DFT results

When AlAu4Ag4 (space group Cm) (-2% biaxial strain in the (001) plane) is calculated with EAM (force field), the V/N is 16.6 Å³/atom.
We ran HSE06 on HfRb4Se4 (space group I-42m) and found that its V/N is 50.9 Å³/atom.
When TiHfS3Se (space group Pm) is calculated with rev-vdW-DF2, the V/N is 21.1 Å³/atom.
When MoWTa2Se8 (space group P-6m2) (+0.8% uniaxial strain along [11-20]) is calculated with rev-vdW-DF2, the V/N is 21.4 Å³/atom.
When W3TaS4Te4 (space group Pm) is calculated with r²SCAN+D3(BJ), the V/N is 22.2 Å³/atom.
We ran MS1 on C14 Cr2Ti and found that its V/N is 13.1 Å³/atom. Measurements on it find a volume of 14.05 Å³/atom (diffraction).
When Cu2SrO2 (space group I4_1/amd) (+1% biaxial strain in the (100) plane) is calculated with MACE-MPA-0 (machine-learned potential), the V/N is 15.2 Å³/atom.
We ran HSE06 on Co3WSi4 (space group R3) and found that its V/N is 11.8 Å³/atom.
We ran LDA on MnTe2 (space group Cmce) (+0.8% biaxial strain in the (001) plane) and found that its V/N is 23.3 Å³/atom. In the lab, unstrained MnTe2 (Pa-3) shows a volume of 27.89 Å³/atom (diffraction).
We ran rev-vdW-DF2 on GaSb3S2Se2Te2 (space group Cm) and found that its V/N is 27.2 Å³/atom.
When RhCo4Ir3 (space group P4mm) (at 6 GPa) is calculated with SevenNet-0 (machine-learned potential), the V/N is 12.3 Å³/atom.
When HfBa2GeO6 (space group P4/mmm) is calculated with SevenNet-l3i5 (machine-learned potential), the V/N is 13.8 Å³/atom.
When FeAl (space group Pm-3m) is calculated with PBEsol, the V/N is 11.6 Å³/atom. In the lab, FeAl (Pm-3m) shows a volume of 12.32 Å³/atom (diffraction).
We ran r2SCAN on Sn2RhNiLa (space group P4/nmm) and found that its V/N is 20.9 Å³/atom.
We ran HSE06 on Ba2CaAs2 (space group Ibam) and found that its V/N is 35.8 Å³/atom.
We ran PET-OMat-S (machine-learned potential) on Ga2AgRh4Fe (space group P4/mmm) and found that its V/N is 14.3 Å³/atom.
We ran PET-OMat-S (machine-learned potential) on Sn3BaS4 (space group Cmmm) and found that its V/N is 27.3 Å³/atom.
When RuCo3La2Ge4 (space group P-4m2) is calculated with r2SCAN, the V/N is 17.6 Å³/atom.
We ran PBEsol on Na2CsSbSe4 (space group I-42m) and found that its V/N is 32.9 Å³/atom.
We ran PBEsol on tetragonal Mo2B (space group I4/mcm) (+0.5% biaxial strain in the (001) plane) and found that its V/N is 12.0 Å³/atom. Experiment gives unstrained Mo2B (I4/mcm) a volume of 12.15 Å³/atom (diffraction).
When MoS2 (space group P-6m2) is calculated with HSE06+D3, the V/N is 18.2 Å³/atom. Experiment gives MoS2 (R3m) a volume of 17.73 Å³/atom (diffraction).
When CoSe2 (space group C2/m) (at 3 GPa) is calculated with PBEsol, the V/N is 16.1 Å³/atom. In experiments on CoSe2 (Pa-3) at ambient pressure, the volume is 16.76 Å³/atom (diffraction).
When Rh7Mn (space group Fm-3m) is calculated with PBEsol, the V/N is 13.4 Å³/atom.
We ran PET-OMat-S (machine-learned potential) on W2TiTa (space group P4_2/mmc) and found that its V/N is 16.6 Å³/atom.